Simulation summary

At the PET-MAD-S 1.6 (machine-learned potential) level, HfZr3Si4 (No. 6) shows an average volume per atom of 17.5 Å³/atom.
According to MACE-MPA-0 (machine-learned potential), KEuHfWO6 (No. 216) has an average volume per atom of 13.7 Å³/atom.
Experimentally, CuZn (Pm-3m) has a volume of 12.77 Å³/atom (diffraction). According to LDA, β-brass (CuZn) (Pm-3m) has an average volume per atom of 11.9 Å³/atom.
At the MEAM (force field) level, Co6Pd (No. 164) ((0001) in-plane biaxial strain of -1.5%) shows an average volume per atom of 11.5 Å³/atom.
According to PBEsol, SnSi3O8 (No. 65) (ordered, space group Cmmm) has an average volume per atom of 8.9 Å³/atom.
Measurements on RuO2 (P42/mnm) at ambient pressure find a volume of 10.45 Å³/atom (diffraction). At the GFN1-xTB (tight binding) level, pyrite-type ruthenia (external pressure of 3 GPa) shows an average volume per atom of 9.6 Å³/atom.
According to MACE-MPA-0 (machine-learned potential), WRuIrCo (No. 47) (+1.5% [100] uniaxial strain) has an average volume per atom of 13.7 Å³/atom.
Experimentally, BaZnO2 (P3121) has a volume of 17.00 Å³/atom (diffraction). According to PBE, BaZnO2 (P3121) has an average volume per atom of 17.4 Å³/atom.